Calculations on Zn5Ge (space group R32, no. 155) with PBEsol yield a calculated band gap of 0.00 eV. Calculations on In2ScYN4 (space group R-3m, no. 166) (-1.5% uniaxial deformation along [11-20]) with PBEsol0 yield a calculated band gap of 3.58 eV. Calculations on Cd3SSeTe (space group P3m1, no. 156) with HSE06 yield a calculated band gap of 0.82 eV. With optB88-vdW, we obtain for VPtTe4 (space group P2/m) (+2.25% shear strain between [100] and [010]) a calculated band gap of 0.00 eV. Experiment gives SiO2 (quartz, P3121) a band gap of 9.0 eV (approximate). Calculations on high quartz (SiO2) with PBE yield a calculated band gap of 5.46 eV. With HSE06@PBE, we obtain for ZnCdS2 (space group F-43m, no. 216) a calculated band gap of 2.36 eV. Experimentally, WO3 (P6/mmm) has a band gap of 2.81 eV (nanostructure, UV-vis diffuse reflectance). With LDA, we obtain for hexagonal WO3 (space group P6/mmm, no. 191) a calculated band gap of 0.44 eV. Experimentally, unstrained HgS (cinnabar (alpha), P3121) has a band gap of 2.1 eV (direct). With GW (G0W0 from PBE), we obtain for HgS (space group P3_221, no. 154) (in the HgSe lattice) a calculated band gap of 3.24 eV. With PBE0@PBE, we obtain for ZnCdTe2 (space group R3m, no. 160) (at p = 1 GPa) a calculated band gap of 2.12 eV. With PBEsol, we obtain for InAsO4 (space group P3_121, no. 152) a calculated band gap of 2.40 eV. With HSE06, we obtain for PdPtTe4 (space group P2_1/c, no. 14) (-2.4% uniaxial deformation along [001]) a calculated band gap of 0.00 eV. With PBEsol, we obtain for Sn2ZrSiO8 (space group P3m1, no. 156) (in the TiSn2SiO8 lattice) a calculated band gap of 3.17 eV. With HSE06, we obtain for Ca2TiVO6 (space group P4/mmm) (at 3 GPa) a calculated band gap of 0.00 eV. With HSE06, we obtain for InCu2ScO4 (space group P-3m1, no. 164) a calculated band gap of 1.97 eV. Calculations on Ru3CoNb2Ti2 (space group Fmmm, no. 69) (under biaxial strain of -2.25% in the (100) plane) with PBEsol (remark: doubtful) yield a calculated band gap of 0.00 eV. When AlP (F-43m) is measured, the band gap is 2.45 eV (300 K, indirect). With HSE03, we obtain for AlP (space group P-6m2, no. 187) a calculated band gap of 0.00 eV. Calculations on Ge2Si3 (space group Imm2) (+1% uniaxial strain along [001]) with GFN1-xTB (tight binding) (remark: doubtful: the gap is so narrow that the bands may be crossed or inverted) yield a calculated band gap of 0.14 eV. With LDA, we obtain for Si4GeCSn2 (space group Cm) (+0.75% biaxial strain in the (001) plane) a calculated band gap of 0.00 eV. With PBE+D4, we obtain for In2GaSbAs2 (space group I-4m2, no. 119) a calculated band gap of 0.00 eV. Calculations on orthorhombic SiS2 with GW (G0W0 from PBE) yield a calculated band gap of 4.37 eV. Calculations on cubic TiPbO3 (space group Pm-3m, no. 221) with GW (G0W0 from LDA) yield a calculated band gap of 2.80 eV. Calculations on PbZrSr2O6 (space group P4/mmm, no. 123) with LDA yield a calculated band gap of 2.11 eV. Calculations on Co4WMo (space group P-6m2, no. 187) with PBEsol yield a calculated band gap of 0.00 eV. With HSE03, we obtain for ZrPt3Se5Te3 (space group P3m1) a calculated band gap of 0.00 eV.